OsAsTe (No. 14) / HSE06 / calculated VBM–CBM gap: 2.0 eV
K3MnH5 (I4/mcm) / r2SCAN+rVV10 / calculated VBM–CBM gap: 3.0 eV
RbTlBr3 (C2/m) / HSE06 / calculated VBM–CBM gap: 2.5 eV
stannite-type copper cobalt tin selenide / r2SCAN+rVV10 / calculated VBM–CBM gap: 0.2 eV
CsAu3S2 (No. 164) / HSE06 / calculated VBM–CBM gap: 2.6 eV
Cs2CdTe2 (No. 72), nonmagnetic calculation / PBE / calculated VBM–CBM gap: 1.9 eV
M'-lutetium tantalate / HSE06 / calculated VBM–CBM gap: 5.8 eV
HoBi2O4Br (P4/mmm) / HSE06 (remark: 4f levels left out) / calculated VBM–CBM gap: 2.2 eV
Ni2TiAl (No. 225) / PBE / calculated VBM–CBM gap: 0.0 eV; vs lab value: band gap = 0 eV (Heusler, a metal, no gap)
Ru2HfSi (No. 225) / HSE06 / calculated VBM–CBM gap: 0.8 eV
mercury(I) oxide (Hg2O) (No. 152) / HSE06 / calculated VBM–CBM gap: 0.7 eV
AgGaO2 (Pna21) / HSE06 / calculated VBM–CBM gap: 1.9 eV; vs lab value: band gap = 2.19 eV (powder)
BiCo2F9 (C2) / r2SCAN+U / calculated VBM–CBM gap: 2.0 eV
rubidium hexafluorobismuthate (RbBiF6) (No. 148) / HSE06 / calculated VBM–CBM gap: 5.6 eV
Cs2WSe4 (No. 88) / HSE06 / calculated VBM–CBM gap: 2.8 eV
CsKHgTe2 (No. 119) / r2SCAN / calculated VBM–CBM gap: 0.3 eV